| formula | space group | system | functional | remark | result | expt. |
|---|---|---|---|---|---|---|
| aluminum selenide (Al<sub>2</sub>Se<sub>3</sub>) | Cc | - | r2SCAN | - | D<sub>calc</sub> 3.83 g/cm^3; formation energy with respect to competing phases -43 meV/atom; cohesive energy (E<sub>coh</sub>) 3.96 eV/atom | density 3.91 g/cm³ (monoclinic); Al2Se3 (phase not stated): cohesive energy 3.93 eV per atom (heats of formation) |
| Na4CuO3 | Cc | - | spin-polarised G0W0@HSE06 (with r²SCAN+U's spin-orbit coupling added) | - | energy separation between spin-up and spin-down conduction band minima from one-shot GW on HSE06 with spin-orbit interaction 0.09 eV; E<sub>g</sub> (HSE06+G0W0+SOC) 4.17 eV; separation between the CBM and the lowest empty d state in spin-orbit-corrected one-shot GW starting from HSE06 0.55 eV | - |
| GeTeTh | I4/mmm | - | r2SCAN | - | bulk modulus 78 GPa | - |
| hexagonal GST-147 | P-3m1 | - | vdW-DF-cx | - | D<sub>calc</sub> 6.53 g/cm^3; formation energy with respect to competing phases -1 meV/atom | density 6.503 g/cm³ (trigonal, calculated from lattice parameters) |
| MnV2O5 | Cmcm | - | HSE06 | - | theoretical minimum direct band gap 2.36 eV; D<sub>calc</sub> 4.33 g/cm^3; formation energy with respect to competing phases 18 meV/atom | - |
| (101) BaKPS<sub>4</sub> surface | Pnma | - | r2SCAN | - | surface energy per unit area 0.22 J/m² | - |
| Gd<sub>4</sub>Te<sub>7</sub> | P-42m | - | r2SCAN | - | bulk modulus 57 GPa | - |
| BeBi<sub>2</sub>Ti<sub>4</sub> | I4/mcm | - | r2SCAN | the magnetic order is undecided | largest atomic magnetic moment 0.69 μ_B; saturation magnetization 0.33 T; modulus of the electron spin polarization P(E<sub>F</sub>) 0.00 %; energy by which FM order is favored over the best competing order 1 meV per magnetic atom | - |
| (211) rock-salt manganese mononitride surface | Fm-3m | - | r2SCAN | - | WF 4.70 eV | - |
| γ-titanium aluminide | P4/mmm | j: 0.0, double counting: fixed, bands: pbesol, kelvin: 600 | PBEsol+DMFT at 600 K with J = 0 eV and a fixed double counting | - | percentage of magnetic-ion-derived states at the poorer edge of the DMFT gap E<sub>g</sub>, reported as 0 if E<sub>g</sub> is zero or set by a wide band 0.00 % | - |
| grattarolaite (Fe<sub>3</sub>O<sub>7</sub>P) | - | - | r²SCAN+U | - | largest atomic magnetic moment 3.85 μ_B; saturation magnetization 0.00 T; energy by which FM order is favored over the best competing order -171 meV per magnetic atom | ordered moment 4.3 μB (rhombohedral, non-centrosymmetric, powder, for Fe) |
| Al<sub>2</sub>Ga<sub>4</sub>O<sub>9</sub> | P-1 | - | r2SCAN | - | bulk modulus 190 GPa | - |